First-principles data

La₂PtCu₃Al₄ (P4̄m2, no. 115) by r²SCAN → unit cell dimension a 4.291 Å, c-axis lattice parameter 10.27 Å
Sc₄Rh₂CoZn (R3̄m, no. 166), lanthanum substitutional on scandium (La_Sc) (next to 1 Co, 4 Rh, 6 Sc and 3 Zn), 1/16 substitution by r²SCAN → unit cell dimension a 4.581 Å, c-axis lattice parameter 22.51 Å, average distance from the impurity site to the 14 nearest atoms 3.111 Å, volume change per atom 2.633 %
Au5Cu3Sn8 (P3m1) by r²SCAN → unit cell dimension a 4.284 Å, c-axis lattice parameter 21.41 Å
zinc-blende BeO by HSE → unit cell dimension a 3.788 Å, density 3.055 g/cm^3, average nearest-neighbour interatomic distance 1.640 Å, minimum nearest-neighbour distance 1.640 Å; vs expt.: BeO (P63mc): density = 3 g/cm³ (fiber)
CaPb₂Te₃ (P3̄m1, no. 164) by r²SCAN → unit cell dimension a 4.588 Å, c-axis lattice parameter 11.29 Å
VMo₂NbSe₈ (P6̄m2, no. 187), chlorine substitutional on selenium (Cl_Se) (site 4 of 4), 1/24 substitution by r²SCAN+D3(BJ) → unit cell dimension a 3.346 Å, c-axis lattice parameter 25.66 Å, average distance from the impurity site to the 3 nearest atoms 2.526 Å, volume change per atom -0.279 %
beta-As₂Te₃ (R3̄m, no. 166), bismuth substitutional on tellurium (Bi_Te) (6-fold site), 1/21 substitution by r²SCAN+D3(BJ) → unit cell dimension a 4.046 Å, c-axis lattice parameter 29.46 Å, average distance from the impurity site to the 6 nearest atoms 2.940 Å, volume change per atom -1.000 %
Ti₂VMo₂ (R3̄m, no. 166), tantalum substitutional on titanium (Ta_Ti), 1/14 substitution by r²SCAN → unit cell dimension a 4.426 Å, c-axis lattice parameter 13.65 Å, average distance from the impurity site to the 14 nearest atoms 2.910 Å, volume change per atom 0.270 %
NdPt2 (Fd-3m) by GGA-PBEsol → unit cell dimension a 7.661 Å; vs expt.: a = 7.694 Å (C15 Cu2Mg type)
ordered Na₀.₅Li₀.₅O (P6₃/mmc, no. 194) by HSE → unit cell dimension a 3.283 Å, c-axis lattice parameter 8.683 Å, density 2.537 g/cm^3, average nearest-neighbour interatomic distance 1.845 Å, minimum nearest-neighbour distance 1.486 Å
anti-CdCl2-type Cs₂O by r²SCAN → unit cell dimension a 4.204 Å, c-axis lattice parameter 20.22 Å, density 4.536 g/cm^3, average nearest-neighbour interatomic distance 2.861 Å, minimum nearest-neighbour distance 2.861 Å; vs expt.: a = 4.256, c = 18.99 Å (X-ray powder diffraction), density = 4.65 g/cm³ (hexagonal, 298 K)
MgCdHgS3 (P3m1) by r²SCAN → unit cell dimension a 4.122 Å, c-axis lattice parameter 20.12 Å
γ′-Ni₃Al (Pm3̄m, no. 221), manganese substitutional on aluminum (Mn_Al), 1/8 substitution by r²SCAN → unit cell dimension a 3.531 Å, average distance from the impurity site to the 12 nearest atoms 2.508 Å, volume change per atom 0.374 %
NiBiO₄ (I4₁md, no. 109) by r²SCAN → unit cell dimension a 6.733 Å, c-axis lattice parameter 6.156 Å, density 7.895 g/cm^3, average nearest-neighbour interatomic distance 1.929 Å, minimum nearest-neighbour distance 1.893 Å
Ag₂TeS₂Se (Cc, no. 9), polonium substitutional on tellurium (Po_Te), 1/8 substitution by r²SCAN → unit cell dimension a 6.987 Å, unit cell dimension b 11.79 Å, c-axis lattice parameter 7.994 Å, average distance from the impurity site to the 3 nearest atoms 2.542 Å, volume change per atom 0.075 %
YSc2Pd3 (P4/mmm) by r²SCAN → unit cell dimension a 3.355 Å, c-axis lattice parameter 10.14 Å, density 7.245 g/cm^3, average nearest-neighbour interatomic distance 2.869 Å, minimum nearest-neighbour distance 2.822 Å
GdTe2 (P4/nmm) by GGA-PBEsol → unit cell dimension a 4.391 Å, c-axis lattice parameter 8.833 Å, density 8.045 g/cm^3, average nearest-neighbour interatomic distance 3.148 Å, average nearest-neighbor distance around Gd (CN = 9) 3.230 Å
Sc₃Ru₂Co, (110)-cut slab, slab thickness ca. 9 Å, Miller indices {110} referred to the underlying cubic lattice by GGA-PBEsol → unit cell dimension a 4.443 Å, unit cell dimension b 9.381 Å, average nearest-neighbour interatomic distance 2.623 Å, distance between the outermost atomic planes 6.641 Å
VMoPtNi (Pmmm, no. 47), iron substitutional on vanadium (Fe_V), 1/8 substitution by r²SCAN → unit cell dimension a 3.602 Å, unit cell dimension b 3.768 Å, c-axis lattice parameter 3.957 Å, average distance from the impurity site to the 12 nearest atoms 2.675 Å, volume change per atom -0.052 %
TiVCrMn (P4mm) by r²SCAN → unit cell dimension a 2.916 Å, c-axis lattice parameter 5.925 Å, density 6.781 g/cm^3, average nearest-neighbour interatomic distance 2.510 Å
Cd₂GeAs₄ (Pnma, no. 62), vanadium substitutional on cadmium, 1/8 substitution by r²SCAN → unit cell dimension a 7.118 Å, unit cell dimension b 7.474 Å, c-axis lattice parameter 12.72 Å, average distance from the impurity site to the 4 nearest atoms 2.615 Å, volume change per atom -2.592 %
D022 VAl3 (I4/mmm), Pd substituting for V, 1 in 9 by r²SCAN → unit cell dimension a 3.768 Å, c-axis lattice parameter 8.185 Å, average distance from the impurity site to the 12 nearest atoms 2.763 Å, volume change per atom 0.611 %
Co₃NiSiGe (Pmn2₁, no. 31) by GGA-PBEsol → unit cell dimension a 3.696 Å, unit cell dimension b 4.941 Å, c-axis lattice parameter 7.092 Å, density 8.622 g/cm^3, average nearest-neighbour interatomic distance 2.313 Å, minimum nearest-neighbour distance 2.294 Å
Pt₃Cu₇ (C2/m, no. 12) by r²SCAN → unit cell dimension a 13.36 Å, unit cell dimension b 3.751 Å, c-axis lattice parameter 5.217 Å, density 13.45 g/cm^3, average nearest-neighbour interatomic distance 2.567 Å, angle between the a and c axes of the conventional cell 103.3 °
Ca₃LaY₃Te₈ (R3̄m, no. 166), scandium substitutional on yttrium (Sc_Y), 1/6 substitution by r²SCAN → unit cell dimension a 8.788 Å, c-axis lattice parameter 21.88 Å, average distance from the impurity site to the 6 nearest atoms 3.023 Å, volume change per atom -0.957 %
NbMoN (P4/nmm) by r²SCAN → unit cell dimension a 3.091 Å, c-axis lattice parameter 7.797 Å, density 9.045 g/cm^3, average nearest-neighbour interatomic distance 2.169 Å, minimum nearest-neighbour distance 2.152 Å; vs expt.: a = 3.095, c = 7.799 Å
HgAsP (R3m, no. 160) by GGA-PBEsol → unit cell dimension a 3.392 Å, c-axis lattice parameter 21.77 Å
Pt₄S₄Se₃Te (Pm, no. 6), chlorine substitutional on sulfur (Cl_S) (site 3 of 4), 1/8 substitution by r²SCAN+D3(BJ) → unit cell dimension a 6.371 Å, unit cell dimension b 3.684 Å, c-axis lattice parameter 10.41 Å, average distance from the impurity site to the 3 nearest atoms 2.598 Å, volume change per atom 1.705 %
Ti₆RuAlC₄ (P6̄m2, no. 187), silicon substitutional on aluminum (Si_Al), 1/4 substitution by r²SCAN → unit cell dimension a 3.047 Å, c-axis lattice parameter 18.10 Å, average distance from the impurity site to the 12 nearest atoms 2.936 Å, volume change per atom -0.724 %
HfZr₂Se₃Te₃ (Cm, no. 8) by r²SCAN+D3(BJ) → unit cell dimension a 14.62 Å, unit cell dimension b 3.860 Å, c-axis lattice parameter 9.523 Å, density 6.367 g/cm^3, average nearest-neighbour interatomic distance 2.741 Å, angle between the a and c axes of the conventional cell 107.9 °
ZnP₂O₄H₄ (Pmma, no. 51), fluorine substitutional on oxygen (F_O) (2-fold site), 1/16 substitution by r²SCAN+D3(BJ) → unit cell dimension a 6.346 Å, unit cell dimension b 5.319 Å, c-axis lattice parameter 7.293 Å, average distance from the dopant atom to the nearest neighboring atom 1.655 Å, volume change per atom -0.456 %
Ca₂Pd₃Sb (P6₃/mmc, no. 194), tin substitutional on antimony (Sn_Sb), 1/6 substitution by r²SCAN → unit cell dimension a 5.644 Å, c-axis lattice parameter 8.744 Å, average distance from the impurity site to the 6 nearest atoms 2.721 Å, volume change per atom 0.103 %